Computed values

## alpha-cristobalite SiO2 [P41212]
DFT (PBE) results
lattice parameter a: 5.092 Å
length of lattice vector c: 7.111 Å
volumetric mass density: 2.165 g/cm³
average nearest-neighbor distance ⟨dNN⟩: 1.625 Å
experiment: a = 4.969, c = 6.926 Å (powder, 303 K, diffraction), density = 2.3 g/cm³ (low cristobalite, 296 K)

## tetragonal Mo5As4 [I4/m, tetragonal], +3.38% shear strain between [100] and [001]
DFT (PBEsol) results
average nearest-neighbor distance ⟨dNN⟩: 2.508 Å
min. Mo–1NN distance: 2.477 Å
maximum first-shell bond length around molybdenum: 2.802 Å